Simulation summary

| Crystal | Symmetry | Case | Theory | Remark | Result | experimental value |
|---|---|---|---|---|---|---|
| sigma-phase Ta2Al | - | - | optB86b-vdW | - | volume 16.9 Å³/atom | - |
| sodium hexatitanate | C2/m, #12 | at the r2SCAN geometry | HSE06 with spin-orbit coupling | - | computed least direct gap 4.65 eV | band gap 3.5 eV (powder) |
| delafossite CoPdO2 | R-3m | - | MS2 | - | lattice constant a 2.825 Å; lattice constant c 17.733 Å | a = 2.83, c = 17.73 Å (3R delafossite, 300 K) |
| cubic barium zirconate | Pm-3m, #221 | - | r²SCAN | - | computed least direct gap 3.96 eV | smallest direct gap 4.89 eV (cubic perovskite, UV-visible transmittance) |
| orthorhombic lanthanum gallate | Pnma, #62 | - | revPBE | - | lattice constant a 5.635 Å; lattice constant b 7.933 Å; lattice constant c 5.588 Å | a = 3.875 Å (perovskite, on the paper's own axes) |
| lead fluoride | Fm-3m, #225 | - | vdW-DF3-opt2 | - | lattice constant a 5.937 Å | a = 5.94 Å |
| A15 niobium-germanium | Pm-3n, #223 | - | LAK | - | magnetic moment 0.17 μB/atom | - |
| wurtzite zinc sulfide | - | - | BEEF-vdW | - | elastic constant C33 132 GPa; elastic constant C44 27.2 GPa; elastic constant C66 31.5 GPa | C33 138 GPa (single crystal, ultrasonic), C44 28.6 GPa, C66 32.4 GPa |
| tetragonal cesium superoxide | - | - | HSE | - | volume 24.5 Å³/atom | volume 24.55 Å³/atom (diffraction) |
| B1 rubidium fluoride | - | - | vdW-DF2 | - | isotropic shear modulus 15.0 GPa; isotropic Young's modulus 38.4 GPa; isotropic Poisson's ratio 0.278; elastic constant C11 63.1 GPa; elastic constant C12 11.8 GPa; elastic constant C13 11.8 GPa | shear modulus 12.7 GPa, Young's modulus 33.35 GPa (NaCl structure, polycrystal, 298 K, Voigt-Reuss-Hill average of single-crystal constants, from single-crystal elastic constants), Poisson's ratio 0.303 (rock salt, single crystal, 300 K, Hill average from single-crystal constants, ultrasonic pulse), C11 55.09 GPa (NaCl type, single crystal, 300 K, adiabatic), C12 12.5 GPa (rock salt, single crystal) |
| LuAg2 | I4/mmm, #139 | - | r²SCAN+D4 | - | volume 19.8 Å³/atom | - |
| Tl3CuNb2Se12 | P2_1/c, #14 | - | vdW-DF2 | - | volume 30.8 Å³/atom | volume 26.09 Å³/atom (175 K, diffraction) |
| BaHo2CuO5 | Pnma, #62 | - | r²SCAN+D3 | in its own antiferromagnetic order; 4f moments left out | magnetic moment 0.00 μB/atom | - |
| monoclinic GeP | C2/m | - | GGA-PBE | it relaxed far from the starting structure | volume 24.9 Å³/atom | volume 20.75 Å³/atom (90 K, diffraction) |
| Cr3B4 | Immm, #71 | - | MS2 | - | volume 8.0 Å³/atom | volume 8.20 Å³/atom (diffraction) |
| delta-erbium(III) sulfide | - | - | r²SCAN+rVV10 | 4f levels left out | computed least direct gap 1.74 eV | band gap 2.58 eV (monoclinic, single crystal) |
| BaEr2CuO5 | Pnma | - | r²SCAN0 | in its own antiferromagnetic order; 4f moments left out | magnetic moment 0.00 μB/atom | - |
| phenakite-type lithium molybdate | - | - | B3LYP | - | lattice constant a 14.445 Å; lattice constant c 9.622 Å | a = 14.24 Å |
| chalcopyrite AgFeSe2 | - | - | GGA-PBE | - | volume 24.1 Å³/atom | - |
| BeAl2O4 | Pnma | - | LDA | - | electronic permittivity 3.15 | - |
| pyrochlore lanthanum zirconate | - | - | PBE0 | - | elastic constant C33 288 GPa; elastic constant C44 95.5 GPa; elastic constant C66 95.5 GPa | - |
| marcasite-type FeSe2 | Pnnm | - | LAK | - | isotropic shear modulus 34.6 GPa; isotropic Young's modulus 86.8 GPa; isotropic Poisson's ratio 0.253; elastic constant C11 137 GPa; elastic constant C12 39.2 GPa; elastic constant C13 32.7 GPa | - |
| RbCuZrSe3 | Cmcm | - | LAK | - | lattice constant a 3.974 Å; lattice constant b 15.344 Å; lattice constant c 10.349 Å | a = 3.895 Å (single crystal, 293 K, single-crystal X-ray diffraction, on the paper's own axes) |
| skutterudite rhodium triarsenide | - | - | optB86b-vdW | - | elastic constant C33 232 GPa; elastic constant C44 71.2 GPa; elastic constant C66 71.2 GPa | - |